Simulation summary

Formula  Symmetry  Case  Functional  Remark  Result  measured
Cd4Cr2O7  No. 194  -  PBE+U  -  largest spin moment on one atom 3.110 μB  -
CuF2 (copper difluoride)  -  atomically thin sheet  DFT-r2SCAN  -  largest spin moment on one atom 0.752 μB  -
CoF7MgNa2  No. 74  -  PBE+U  -  largest spin moment on one atom 3.280 μB  -
LaCrTeO6  P-31c  +2.25% uniaxial strain along [11-20]  DFT-r2SCAN  -  largest spin moment on one atom 2.832 μB; energy relative to the unstrained cell 3.429 meV/atom; uniaxial stress, positive in tension 3.843 GPa  -
ReS8Ti2W  No. 187  (0001) in-plane biaxial strain of -0.8%  PBE+D3(BJ)  doubtful  largest spin moment on one atom 0.367 μB  -
NiI3O9  P3  -  PBE+U  -  largest spin moment on one atom 2.150 μB  -
AlMn2O4  No. 74  (001) in-plane biaxial strain of +1%  DFT-PBE  doubtful: differences from other cells or methods may come from unequal k-meshes, smearings or other settings  largest spin moment on one atom 3.566 μB  -
CsFeS2  No. 71  +1.5% axial strain along [010] at fixed cross-section  DFT-PBEsol  -  largest spin moment on one atom 3.098 μB  -
Cd4MnS5  R3m  -1% biaxial strain in the (0001) plane  WC  -  largest spin moment on one atom 4.588 μB; energy relative to the unstrained cell 1.448 meV/atom; mean in-plane stress, positive in tension -0.946 GPa  -
CrLuNa4O5  No. 63  -  PBE+U  -  largest spin moment on one atom 2.910 μB  -
CoF6RhTl  No. 102  -  PBE+U  -  largest spin moment on one atom 2.790 μB  -
CoMn3O7  No. 148  -  PBE+U  -  largest spin moment on one atom 3.160 μB  -
NiCO3 (nickelous carbonate)  No. 167  -  DFT-PBEsol  -  largest spin moment on one atom 1.518 μB  ordered moment 1.9 μB (for Ni, at 4.5 K, by neutron diffraction, on a powder)
Bi2Cr4Mn  No. 140  -  DFT-PBE  -  largest spin moment on one atom 1.740 μB  -
FeP8W  No. 163  -  DFT-PBE  -  largest spin moment on one atom 0.000 μB  -
FMn6O11  No. 38  -  DFT-r2SCAN  -  largest spin moment on one atom 3.400 μB  -
V2Sn2S7Se  P3m1  -2% uniaxial strain along [11-20]  PBE+D3(BJ)  -  largest spin moment on one atom 1.016 μB; energy relative to the unstrained cell 2.714 meV/atom; uniaxial stress, positive in tension -2.358 GPa  -
Cu3MgNi4O8  No. 166  -  PBE+U  -  largest spin moment on one atom 1.790 μB  -
CuMn2Si2  No. 51  -  DFT-PBE  -  largest spin moment on one atom 1.730 μB  -
INdO  No. 129  -  LDA (VWN)  -  largest spin moment on one atom 3.019 μB  -
Ni  Fm-3m  spins alternating (111) planes  DFT-PBE  -  largest spin moment on one atom 0.248 μB; energy relative to the ferromagnetic start 55.20 meV per Ni atom  Ni (fcc, Fm-3m): ordered moment 0.6 μB (for Ni, 0 K, neutron diffraction)
CoGeMgO4  No. 62  -  DFT-r2SCAN  -  largest spin moment on one atom 2.700 μB  -
LiMn2O3  No. 15  +3% biaxial strain parallel to (100), zero out-of-plane strain  DFT-PBEsol  not the ground state  largest spin moment on one atom 3.671 μB; mean in-plane stress, positive in tension 7.777 GPa  -
CuAlCr4S8  F-43m  -1% biaxial strain in the (111) plane  DFT-PBE  -  largest spin moment on one atom 2.892 μB; energy relative to the unstrained cell 2.048 meV/atom; mean in-plane stress, positive in tension -1.746 GPa  unstrained CuAlCr4S8 (F-43m): ordered moment 2.2 μB (for Cr, 2 K, powder neutron diffraction)
Na2Cu2TeO6  C2/m  -  DFT-r2SCAN  -  largest spin moment on one atom 0.650 μB  -
CdCl2-type NiCl2  R-3m  -3% biaxial strain in the (0001) plane  HSEsol  -  largest spin moment on one atom 1.600 μB  unstrained NiCl2 (R-3m): ordered moment 2.11 μB (for Ni)
RbVFeO6  Imma  -  HSEsol  -  largest spin moment on one atom 2.422 μB  -
Cr4S3Se3  No. 146  -  DFT-PBEsol  -  largest spin moment on one atom 2.587 μB  -
La2OsCo3  P63/mmc  -  DFT-PBE  -  largest spin moment on one atom 0.000 μB  -
CrN  I4/mmm  -  DFT-PBE  -  largest spin moment on one atom 1.933 μB  CrN (phase not stated): ordered moment 2.4 μB (for Cr, 77 K)
Ag5Mn2O6  No. 162  -  DFT-r2SCAN  -  largest spin moment on one atom 3.570 μB  -
F5FeLi2  No. 15  -  PBE+U  -  largest spin moment on one atom 4.420 μB  -